Benchmark for PbBi2Se4 (R-3m)

Lattice constant a: calculated: rev-vdW-DF2 4.219 Å | measured: 4.16 Å (electron diffraction)
Band gap: calculated: PBE 0.34 eV; vdW-DF-cx 0.25 eV; HSE06+D3 0.59 eV; HSE06 0.90 eV; G0W0 with spin-orbit coupling 0.30 eV; rev-vdW-DF2 0.29 eV; HSE06 with spin-orbit coupling 0.00 eV; r2SCAN+rVV10 0.70 eV; r2SCAN 0.93 eV; rVV10 0.26 eV | measured: 0.32 eV
Lattice constant c: calculated: rev-vdW-DF2 39.59 Å | measured: 39.2 Å (electron diffraction)